{"formula": "ordered MoS0.5Se1.5", "sg": "No. 156", "case": "under biaxial strain of +0.75% in the (0001) plane", "xc": "GFN1-xTB (tight binding)", "remark": "doubtful: it relaxed to a cell whose proportions differ from the given one's by over 8%", "energy relative to the unstrained cell [meV/atom]": 1.017, "mean in-plane stress, positive in tension [GPa]": 1.129}
{"formula": "wurtzite MgO", "sg": "P63mc", "xc": "PBE", "calculated smallest direct gap [eV]": 3.513, "experiment": "MgO (Fm-3m): band gap = 7.8 eV (direct)"}
{"formula": "copper antimony disulfide", "sg": "No. 62", "xc": "PBEsol", "lattice constant a [Å]": 6.010, "lattice constant b [Å]": 3.765, "lattice constant c [Å]": 14.14, "density [g/cm³]": 5.179, "mean distance to the nearest neighbour [Å]": 2.321, "shortest distance from Cu to its first shell of neighbours [Å]": 2.257, "experiment": "a = 6.021, b = 3.802, c = 14.501 Å (orthorhombic chalcostibite, powder XRD, on the paper's own axes), density = 4.95 g/cm³ (chalcostibite)"}
{"formula": "Ta3Nb3CN2", "sg": "No. 156", "case": "under biaxial strain of -0.75% in the (0001) plane", "xc": "PBEsol", "volume [Å³ per atom]": 13}